Co2HfPt2 (I4/mmm, tetragonal)
functional: MACE-MPA-0 (machine-learned potential)
mean atomic volume: 15.8 Å^3/atom

alpha-LiH2N (I-4, tetragonal)
functional: r2SCAN
mean atomic volume: 7.8 Å^3/atom
experimental value: volume 8.15 Å³/atom (diffraction)